DFT results

rhombohedral LiYSSe (R3m)
functional: PBEsol
lattice constant a: 3.937 Å
lattice constant c: 18.68 Å
density: 4.111 g/cm³
mean distance to the nearest neighbour: 2.727 Å

tetragonal Zr2PdSb3 (P-4m2), (001) biaxial strain, ε = +1.5%
functional: r2SCAN
lattice constant a: 4.014 Å
lattice constant c: 8.537 Å
density: 7.897 g/cm³
mean distance to the nearest neighbour: 2.945 Å
shortest distance from Zr to its first shell of neighbours: 2.998 Å
longest distance from Zr to its first shell of neighbours: 3.095 Å

hexagonal AlCu (P6/mmm), uniaxial strain ∥ [1-100]: +2.4%
functional: r2SCAN
lattice constant a: 5.067 Å
density: 5.000 g/cm³
mean distance to the nearest neighbour: 2.484 Å
shortest distance from Al to its first shell of neighbours: 2.463 Å
longest distance from Al to its first shell of neighbours: 2.533 Å
mean transverse strain: -0.698 %
expt.: unstrained AlCu (η, C2/m): density = 5.31 g/cm³

orthorhombic NbVFe (Imma), (010) biaxial strain, ε = +2.4%
functional: r2SCAN
remark: doubtful
lattice constant a: 5.014 Å
lattice constant b: 4.964 Å
lattice constant c: 6.812 Å
density: 7.822 g/cm³
mean distance to the nearest neighbour: 2.579 Å
shortest distance from Nb to its first shell of neighbours: 2.834 Å

tetragonal ordered Sc0.5Al0.5N (P4/mmm), (001) biaxial strain, ε = +1.2%
functional: r2SCAN
lattice constant a: 3.086 Å
lattice constant c: 4.290 Å
density: 4.062 g/cm³
mean distance to the nearest neighbour: 2.145 Å
shortest distance from Al to its first shell of neighbours: 2.145 Å
longest distance from Al to its first shell of neighbours: 2.182 Å

rhombohedral BTO (R3m)
functional: r2SCAN
lattice constant a: 5.680 Å
lattice constant c: 6.993 Å
density: 5.947 g/cm³
mean distance to the nearest neighbour: 2.052 Å
shortest distance from Ti to its first shell of neighbours: 1.871 Å
longest distance from Ti to its first shell of neighbours: 2.164 Å
expt.: a = 5.655, c = 6.955 Å (diffraction); BaTiO3 (tetragonal, P4mm): density = 6.02 g/cm³ (calculated from crystal structure)

cubic MgTiCuZn (F-43m), external pressure of 10 GPa
functional: r2SCAN
lattice constant a: 6.055 Å
density: 6.018 g/cm³
mean distance to the nearest neighbour: 2.622 Å
shortest distance from Mg to its first shell of neighbours: 2.622 Å
longest distance from Mg to its first shell of neighbours: 2.622 Å
change in volume: -7.868 %

antifluorite magnesium germanide
functional: PBEsol
lattice constant a: 6.359 Å
density: 3.132 g/cm³
mean distance to the nearest neighbour: 2.753 Å
mean distance from Ge to its 8 nearest neighbours: 2.753 Å
expt.: a = 6.39 Å, density = 3.08 g/cm³ (antifluorite)

rhombohedral In2GaAl2N5 (R3m), uniaxial strain ∥ [1-100]: +2%
functional: r2SCAN
lattice constant a: 3.319 Å
lattice constant c: 40.56 Å
density: 5.525 g/cm³
mean distance to the nearest neighbour: 1.950 Å
shortest distance from Ga to its first shell of neighbours: 1.952 Å
longest distance from Ga to its first shell of neighbours: 2.016 Å

1T-SnSSe, uniaxial strain ∥ [11-20]: +2%
functional: r²SCAN+D3(BJ)
lattice constant a: 3.748 Å
lattice constant c: 6.046 Å
density: 5.125 g/cm³
mean distance to the nearest neighbour: 2.614 Å
shortest distance from Sn to its first shell of neighbours: 2.584 Å
longest distance from Sn to its first shell of neighbours: 2.699 Å

tetragonal ZrNbSe4 (I-4m2), uniaxial strain ∥ [001]: -0.5%
functional: PBEsol
lattice constant a: 5.178 Å
lattice constant c: 10.10 Å
density: 6.135 g/cm³
mean distance to the nearest neighbour: 2.592 Å
shortest distance from Nb to its first shell of neighbours: 2.593 Å
longest distance from Nb to its first shell of neighbours: 2.612 Å

triclinic CsMgBeCl5 (P1)
functional: HSE06
remark: doubtful: two programs disagree under PBEsol
lattice constant a: 5.771 Å